DFT results

W4MoRe3 in P-4m2 by PBE → total magnetic moment per atom 0.00 μ_B/atom
Pb2(BF4)F3 in Cc by PBE → total magnetic moment per atom 0.00 μ_B/atom
SrPtGe in Pnma by r2SCAN → total magnetic moment per atom 0.00 μ_B/atom
SrNi5Sb3 in Cmcm by r2SCAN → total magnetic moment per atom 0.00 μ_B/atom
Mn2FeReO6 in P21/c by r2SCAN+U → total magnetic moment per atom 0.00 μ_B/atom [measured: saturation moment per atom 0.5 μB (magnetisation)]
PdF2 in Pbca by HSE06 → total magnetic moment per atom 0.00 μ_B/atom
Cu3Zn2In3S8 in P-4 by r2SCAN → total magnetic moment per atom 0.00 μ_B/atom
Cs2NaLaP2 in P21/m by r2SCAN → total magnetic moment per atom 0.00 μ_B/atom